Calculated properties

Compound	Space group	Case	Method	Remark	Volume [Å³ per atom]	observed
PbMgBiH	No. 129	-	r²SCAN	-	23.4	-
ZrAuIn	P63/mmc	-	DFT-LDA	-	19.4	-
ordered Ge3.5Si1.5C2	No. 160	-	GGA-PBEsol	-	15.5	-
ZrTi2N	No. 12	-	MS-PBEl	-	15.2	-
BaGa2Te4	No. 66	-	HSE	-	36.0	-
MnP-type PtGe	No. 62	(100) biaxial strain, ε = -0.75%	HSE12s+SOC	-	16.0	unstrained PtGe (Pnma): volume 16.14 Å³/atom (diffraction)
YAlO3	No. 167	-	PET-MAD-S 1.6 (machine-learned potential)	-	10.1	YAlO3 (P63/mmc): volume 12.34 Å³/atom (diffraction)
Nb2W5	No. 166	(0001) biaxial strain, ε = +0.5%	HSE	-	16.4	-
La2Se3	No. 12	-	r²SCAN	-	34.9	-
ordered Ba0.2Ca0.8Te	No. 12	(001) biaxial strain, ε = -1.5%	r²SCAN	-	34.0	-
Rb2AuCuSe2	No. 12	-	PET-OMAD-S (machine-learned potential)	-	33.4	-
Ni8Sn	No. 139	(001) biaxial strain, ε = +3%	HSE	doubtful: the cell isn't fully relaxed	12.4	-
ordered Zr0.75Ti0.25O2	No. 215	(001) biaxial strain, ε = -1.6%	GGA-PBEsol	-	10.5	-
SrPtGa2	No. 166	-	HISS	-	22.4	-
Sc3Zr2TiCo6	No. 65	(001) biaxial strain, ε = +1.2%	PET-OMat-S (machine-learned potential)	-	15.6	-
BiSnSbTe4	No. 160	-	optPBE-vdW	-	35.0	-
HfSi6C2Ge5	No. 160	-	r²SCAN	-	18.8	-
CsNaIn2Br4	P2/m	-	GGA-PBEsol	-	36.0	-
ScTi5	P-62m	-	PET-OMAD-S (machine-learned potential)	-	17.7	-
TiTaMo4	Cmmm	-	r2SCAN+SOC	-	16.0	-
In6Al2N5As3	No. 8	-	PET-OMat-S (machine-learned potential)	-	18.5	-
L12 Pt3Sn	-	(111) biaxial strain, ε = -0.5%	HISS+SOC	-	15.9	unstrained Pt3Sn (Pm-3m): volume 16.00 Å³/atom (diffraction)
MoSi2-type Au2Al	I4/mmm	-	r2SCAN+SOC	-	16.3	-
D019 Ti3In	No. 194	-	PET-OMAD-S (machine-learned potential)	-	17.5	-